DFT results

Compound	experiment	Functional	E_form [eV/atom]
CdI2-type GeS2	GeS2 (phase not stated): formation enthalpy = -125.4 kJ/mol, or -0.4332 eV/atom (298 K)	r2SCAN+D4	-0.28
α-Mg2SiO4	formation enthalpy = -2177 kJ/mol, or -3.223 eV/atom (298 K, Kubaschewski's thermochemical tables)	HSE06	-2.93